Calculated properties

Q: What does CHGNet 0.3.0 (machine-learned potential) give for LaIn3 [Pm-3m]?
A: The longitudinal sound speed in the polycrystalline material is 2.610 km s⁻¹, the S-wave velocity of the polycrystalline material is 0.671 km s⁻¹ and the Θ_D (elastic) is 75.53 K.
In experiments on it, the Debye temperature is 170 K (AuCu3 type, calorimetric, specific heat).

Q: What does DFT (PBE) give for CSi7 [P-4m2] (remark: doubtful: the k-mesh, or the interpolation on it, may be too coarse)?
A: The longitudinal sound speed in the polycrystalline material is 8.437 km s⁻¹, the S-wave velocity of the polycrystalline material is 4.748 km s⁻¹ and the Θ_D (elastic) is 604.5 K.

Task: estimate the MACE-MPA-0 (machine-learned potential) result for ScNiBi [F-43m] (on the lattice of YNiBi).
Answer: longitudinal sound speed in the polycrystalline material 3.804 km s⁻¹, S-wave velocity of the polycrystalline material 2.275 km s⁻¹ and Θ_D (elastic) 263.9 K

Task: estimate the EAM (force field) result for Mo3Ag [Pm-3m].
Answer: longitudinal sound speed in the polycrystalline material 4.811 km s⁻¹, S-wave velocity of the polycrystalline material 2.252 km s⁻¹ and Θ_D (elastic) 290.6 K

Q: What does MACE-MPA-0 (machine-learned potential) give for zinc-blende ZnSe?
A: The longitudinal sound speed in the polycrystalline material is 4.290 km s⁻¹, the S-wave velocity of the polycrystalline material is 2.287 km s⁻¹ and the Θ_D (elastic) is 264.7 K.
As measured, it has a longitudinal speed of sound of 4.27 km/s (298 K), a transverse speed of sound of 2.46 km/s and a Debye temperature of 278.5 K (from elastic constants, ultrasonic elastic constants at low temperature).

Task: estimate the MACE-MPA-0 (machine-learned potential) result for LiPbBi [F-43m].
Answer: longitudinal sound speed in the polycrystalline material 2.117 km s⁻¹, S-wave velocity of the polycrystalline material 0.511 km s⁻¹ and Θ_D (elastic) 53.61 K

Q: What does MACE-MPA-0 (machine-learned potential) give for NiAs2 [Fm-3m]?
A: The longitudinal sound speed in the polycrystalline material is 4.678 km s⁻¹, the S-wave velocity of the polycrystalline material is 1.753 km s⁻¹ and the Θ_D (elastic) is 229.8 K.

Q: What does DFT (PBEsol) give for CuCo3 [P4/mmm]?
A: The longitudinal sound speed in the polycrystalline material is 5.993 km s⁻¹, the S-wave velocity of the polycrystalline material is 3.103 km s⁻¹ and the Θ_D (elastic) is 470.4 K.